Calculated properties

Q: What does DFT (LDA) give for B11 TiCu(100) (7.8 Å film)?
A: The average DOS within approximately ±0.2 eV of the Fermi level is 0.926 states/eV per atom.

Q: What does DFT (PBEsol) give for tetragonal AuNiSn [I4/mmm]?
A: The average DOS within approximately ±0.2 eV of the Fermi level is 0.658 states/eV per atom.

Q: What does DFT (PBE) give for orthorhombic ordered Si1.5Ge0.5C(100) [Imm2] (4.7 Å film)?
A: The average DOS within approximately ±0.2 eV of the Fermi level is 0.554 states/eV per atom.

Q: What does DFT (r2SCAN) give for the (001) facet of ruthenarsenite (ruthenium arsenide) (12.7 Å film)?
A: The average DOS within approximately ±0.2 eV of the Fermi level is 0.675 states/eV per atom.

Task: estimate the DFT (PBE) result for tetragonal Ti3NbN4(100) [I4/mmm] (8.6 Å film).
Answer: average DOS within approximately ±0.2 eV of the Fermi level 0.528 states/eV per atom

Q: What does rev-vdW-DF2 give for tetragonal Au3Cu [P4/mmm]?
A: The average DOS within approximately ±0.2 eV of the Fermi level is 0.265 states/eV per atom and the average electron speed at the Fermi level is 10.14 10⁵ m/s.

Task: estimate the r²SCAN+rVV10 result for rhombohedral GeSb2Se2Te2(10-11) [R-3m] (7.1 Å film).
Answer: average DOS within approximately ±0.2 eV of the Fermi level 0.367 states/eV per atom

Task: estimate the DFT (LDA) result for an ultrathin sheet of rhombohedral ferrous chloride (FeCl2) [R-3m] (1 layer).
Answer: average DOS within approximately ±0.2 eV of the Fermi level 0.821 states/eV per atom, DOS spin polarization near EF -100 % and maximum local spin moment 3.389 Bohr magnetons

Q: What does DFT (LDA) give for a (100) film of TiSi (about 10 Å thick, with Al for the outermost Si)?
A: The average DOS within approximately ±0.2 eV of the Fermi level is 0.708 states/eV per atom.

Q: What does DFT (PBEsol) give for hexagonal HfTi2 [P-6m2]?
A: The average DOS within approximately ±0.2 eV of the Fermi level is 1.034 states/eV per atom.

Task: estimate the DFT (r2SCAN) result for the (110) surface of ScAg2 [I4/mmm] (12.6 Å film).
Answer: average DOS within approximately ±0.2 eV of the Fermi level 0.611 states/eV per atom

Q: What does DFT (LDA) give for tetragonal lanthanum aluminum germanide (LaAlGe) [I41md] (remark: doubtful)?
A: The average DOS within approximately ±0.2 eV of the Fermi level is 0.195 states/eV per atom.

Q: What does DFT (LDA) give for the (110) surface of LiAg2Ge [Fm-3m] (6.8 Å film)?
A: The average DOS within approximately ±0.2 eV of the Fermi level is 0.350 states/eV per atom.

Q: What does DFT (PBE) give for the (11-20) facet of hexagonal molybdenum phosphide (MoP) [P-6m2] (9.6 Å film)?
A: The average DOS within approximately ±0.2 eV of the Fermi level is 0.879 states/eV per atom.

Task: estimate the DFT (PBE) result for tetragonal NiFe [P4/nmm].
Answer: average DOS within approximately ±0.2 eV of the Fermi level 0.901 states/eV per atom, average electron speed at the Fermi level 3.077 10⁵ m/s and maximum local spin moment 2.544 Bohr magnetons
When NiFe (alloy, Fm-3m) is measured, the ordered moment is 2.6 μB (for Fe, neutron diffuse scattering).

Q: What does rev-vdW-DF2 give for tetragonal ordered Ta0.5Nb0.5C(110) [P4/mmm] (8.9 Å film) (remark: doubtful)?
A: The average DOS within approximately ±0.2 eV of the Fermi level is 0.415 states/eV per atom.

Task: estimate the AM05 result for tetragonal dizirconium silicide (Zr2Si) [I4/mcm].
Answer: average DOS within approximately ±0.2 eV of the Fermi level 0.501 states/eV per atom

Task: estimate the RPBE result for tetragonal NaAlGe(100) [P4/nmm] (8.4 Å film) (remark: doubtful).
Answer: average DOS within approximately ±0.2 eV of the Fermi level 0.124 states/eV per atom

Task: estimate the DFT (PBE) result for orthorhombic Ni3Sn2(001) (12.3 Å film).
Answer: average DOS within approximately ±0.2 eV of the Fermi level 0.669 states/eV per atom

Q: What does DFT (PBE) give for the (010) surface of ZrTi2N3 [Immm] (6.6 Å film)?
A: The average DOS within approximately ±0.2 eV of the Fermi level is 0.382 states/eV per atom.

Q: What does DFT (PBE) give for tetragonal Ta2Nb3CN4(110) [I4/mmm] (6.6 Å film)?
A: The average DOS within approximately ±0.2 eV of the Fermi level is 0.589 states/eV per atom.

Q: What does DFT (PBE) give for the (100) surface of CsCuCl2Br [Cmcm] (7.2 Å film)?
A: The average DOS within approximately ±0.2 eV of the Fermi level is 0.620 states/eV per atom, the DOS spin polarization near EF is -82.47 % and the maximum local spin moment is 0.456 Bohr magnetons.

Task: estimate the DFT (PBE) result for tetragonal YCo2Ge2 [I4/mmm].
Answer: average DOS within approximately ±0.2 eV of the Fermi level 0.595 states/eV per atom

Task: estimate the DFT (PBE) result for the (11-20) surface of GeSiCSn [R3m] (5.6 Å film).
Answer: average DOS within approximately ±0.2 eV of the Fermi level 0.423 states/eV per atom